When rock-salt tin arsenide (Fm3̄m, no. 225) (uniaxial strain ∥ [001]: +1%) is calculated with PBEsol, the average volume per atom is 23.5 Å³/atom.
We ran PBEsol on ordered Ga₀.₅Al₀.₅N (R3m, no. 160) (at 3 gigapascals) and found that its hole eff. mass (directional harmonic avg.) is 0.518 m0.
When Al₅Mg₃ (Amm2, no. 38) is calculated with PBEsol, the mean Al–neighbor distance (12 nearest neighbors) is 2.947 angstrom.
We ran r²SCAN+D3(BJ) on GeHfTi (R3m, no. 160) and found that its N(E) within ~0.2 eV of E_F is 0.476 states/eV per atom and its average electron speed at the Fermi level is 2.457 10⁵ m/s.
We ran PBEsol on HfN₂Sc (P4/nmm, no. 129) ((2+2) SL) and found that its e-ph resistivity at 300 K (I ∥ ab) is 10.80 μΩ cm, its e-ph resistivity at 300 K (I ∥ c) is 12.16 μΩ cm, its total EPC strength λ is 0.415 and its 300 K electron mean free path is 10.22 nm.
We ran LDA on ordered Cs₀.₅Rb₀.₅Br (P4/mmm, no. 123) and found that its average volume per atom is 40.4 Å³/atom.
We ran PBEsol on C₃Nb₂Ti (P3̄m1, no. 164) and found that its formation enthalpy is -0.75 eV/atom.
We ran PBEsol on ordered Mg₀.₅Zn₀.₅O (P4̄m2, no. 115) (-2% equibiaxial strain in (100)) and found that its electron band mass is 0.27 m0.
When half-Heusler NiSbSc ((001) biaxial strain, ε_∥ = +2.25%, ε_⊥ = 0) is calculated with PBEsol+SOC, the computed minimum vertical band gap is 1.148 eV.
We ran r2SCAN on LaRuSi3 (I4mm) and found that its formation enthalpy is -0.73 eV/atom.
We ran vdW-DF-C09 on zinc-blende gallium antimonide (F4̄3m, no. 216) and found that its average volume per atom is 29.3 Å³/atom.
We ran PET-MAD-S 1.6 (machine-learned potential) on HfAl2 (P6/mmm) and found that its bulk modulus is 118 GPa.
We ran PBE on C₂HfNb (P4/mmm, no. 123) and found that its average volume per atom is 11.9 Å³/atom.
We ran LDA on InO₆Sr₂Ta (I4/m, no. 87) and found that its computed band gap is 4.19 eV. Experiment gives InO6Sr2Ta (P21/c) a band gap of 3.84 eV (powder, diffuse reflectance).
We ran revPBE on alpha-diplatinum silicide and found that its lowest ω_opt(Γ) (< 0 if imaginary) is 126.3 cm^-1.
We ran r2SCAN on Li₂CN₂ (lithium cyanamide) (I4/mmm, no. 139) and found that its average volume per atom is 11.6 Å³/atom. As measured, Li2CN2 (I4/mmm) has a volume of 11.78 Å³/atom (diffraction).
When chalcopyrite lithium gallium telluride (I4̄2d, no. 122) (at 0.5 gigapascals) is calculated with PBEsol, the bulk modulus is 32 GPa.
When Janus SSeSn (P3m1, no. 156) (+1% equibiaxial strain in (0001)) is calculated with SevenNet-l3i5+D3(BJ) (machine-learned potential) (remark: without LO-TO splitting), the highest Γ-point phonon frequency is 299 cm^-1.
We ran PBEsol on RuIr (R-3m) and found that its N(E) within ~0.2 eV of E_F is 0.887 states/eV per atom and its average electron speed at the Fermi level is 7.055 10⁵ m/s.
When SiTaV (P3m1, no. 156) is calculated with rev-vdW-DF2 (remark: doubtful), the average electron speed at the Fermi level is 3.341 10⁵ m/s.
We ran r2SCAN on AlCu₃ (Pm3̄n, no. 223) and found that its average volume per atom is 12.2 Å³/atom.
We ran LDA on t-zirconia (uniaxial strain ∥ [110]: +1%) and found that its average volume per atom is 10.9 Å³/atom. When unstrained ZrO2 (P42/nmc) is measured, the volume is 11.13 Å³/atom (diffraction).
When MoNb (Cmme, no. 67) is calculated with PBEsol, the N(E) within ~0.2 eV of E_F is 0.638 states/eV per atom, the average electron speed at the Fermi level is 6.544 10⁵ m/s, the Hill-averaged shear modulus G_H is 87.34 GPa, the E_VRH is 232.2 GPa, the unscreened plasma energy averaged over polarisation directions is 7.608 eV and the product of resistivity and electron mean free path, averaged over directions is 6.814 10⁻¹⁶ Ω m².
When RbN₃ (rubidium azide) (P4/mmm, no. 123) (at 4 gigapascals) is calculated with LDA, the average volume per atom is 15.8 Å³/atom.